Calculated properties

K3Na2Br5 in I4/mmm, on the lattice of K3In2Br5
functional: HSE06
calculated smallest valence-to-conduction band gap at the same k-point: 5.028 eV

C₆H₁₄N₄O₄S₂ in No. 2
functional: r2SCAN+D4
calculated smallest valence-to-conduction band gap at the same k-point: 2.721 eV

ordered CdAl₁.₅Ga₀.₅Te₄ in No. 5
functional: HSE06
calculated smallest valence-to-conduction band gap at the same k-point: 2.417 eV

AgSc₂AsSe₂ in No. 119
functional: HSE06
calculated smallest valence-to-conduction band gap at the same k-point: 2.424 eV
directionally averaged hole effective mass (harmonic mean): 0.987 m0

Be₈CoIrAl₂ in No. 115, ε_[100] = -1%, uniaxial
functional: PBEsol0
remark: doubtful: the k-points may have missed a band edge, or a crossing of bands
calculated smallest valence-to-conduction band gap at the same k-point: 1.635 eV

Ba2HfSTe2Se in Immm, +1.6% biaxial strain in the (010) plane, other dimensions held
functional: HSE06
calculated smallest valence-to-conduction band gap at the same k-point: 0.911 eV
E_strain: 5.802 meV per atom
⟨σ∥⟩ (tension positive): 1.655 GPa

α-Bi₂SeO₅, +1.5% (010) biaxial strain
functional: rVV10
calculated smallest valence-to-conduction band gap at the same k-point: 2.839 eV

C6H4N2O4 in P21/c, at 3 GPa
functional: r2SCAN+D3(BJ)
calculated smallest valence-to-conduction band gap at the same k-point: 2.424 eV

xenon in No. 194, at p = 8 GPa
functional: TM
calculated smallest valence-to-conduction band gap at the same k-point: 6.934 eV
experiment: Xe (Fm-3m) at ambient pressure: band gap 9.28 eV (experimental value quoted from Haensel et al.)

Pb2Sb2S3Po2 in P-3m1
functional: HSE06
calculated smallest valence-to-conduction band gap at the same k-point: 0.329 eV
directionally averaged hole effective mass (harmonic mean): 0.101 m0

C₁₀Br₈N₂ in No. 14, at p = 2 GPa
functional: HSE06+D3(BJ)
calculated smallest valence-to-conduction band gap at the same k-point: 3.341 eV

Pb₆STe₅ in No. 12
functional: r2SCANh
calculated smallest valence-to-conduction band gap at the same k-point: 1.347 eV

alpha-quartz silicon(IV) oxide in No. 154
functional: GW (G0W0 from PBEsol)
calculated smallest valence-to-conduction band gap at the same k-point: 9.180 eV
experiment: SiO2 (P42/mnm): optical gap 8.75 eV (single crystal, 290 K, optical absorption threshold)

Bi2SbS2 in C2/m
functional: HSE06
calculated smallest valence-to-conduction band gap at the same k-point: 0.794 eV

Al5As4Sb in Imm2
functional: PBEsol
calculated smallest valence-to-conduction band gap at the same k-point: 0.844 eV

ordered GaTe₀.₅Se₀.₂₅S₀.₂₅ in No. 6, uniaxial ε_[010] = +2%, ε⊥ = 0
functional: HSE06+D3
calculated smallest valence-to-conduction band gap at the same k-point: 1.025 eV
E_strain: 2.594 meV per atom
axial stress under uniaxial loading (tensile positive): 1.631 GPa

Ba4CuAuSb2 in P4/mmm, on the lattice of Ba4CuAuAs2
functional: HSE12s
calculated smallest valence-to-conduction band gap at the same k-point: 0.825 eV

WPbO4 in P213
functional: PBEsol
calculated smallest valence-to-conduction band gap at the same k-point: 4.419 eV
experiment: WPbO4 (I41/a): band gap 4.7 eV (thermoluminescence and photocurrent)

ScBr₂I in No. 12, (001) biaxial strain, ε∥ = +2.4%, ε⊥ = 0
functional: RS-DDH
calculated smallest valence-to-conduction band gap at the same k-point: 4.645 eV

Bi₂Pb₂O₇ in No. 227
functional: WC
calculated smallest valence-to-conduction band gap at the same k-point: 2.050 eV

ordered Ga₀.₂Al₀.₈P₀.₈As₀.₂ in No. 82
functional: TASK
calculated smallest valence-to-conduction band gap at the same k-point: 2.955 eV

C₂H₆Se₆ in No. 14
functional: HSE06+D3(BJ)
calculated smallest valence-to-conduction band gap at the same k-point: 0.971 eV

MgCd₃Zn₂S₆ in No. 156, (112̄0) biaxial strain, ε∥ = -3%, ε⊥ = 0
functional: revM06
calculated smallest valence-to-conduction band gap at the same k-point: 4.079 eV

AlAsSSe₃ in No. 1, ε_[010] = +0.8%, uniaxial
functional: HISS
calculated smallest valence-to-conduction band gap at the same k-point: 2.636 eV
E_strain: 0.111 meV per atom
axial stress under uniaxial loading (tensile positive): 0.170 GPa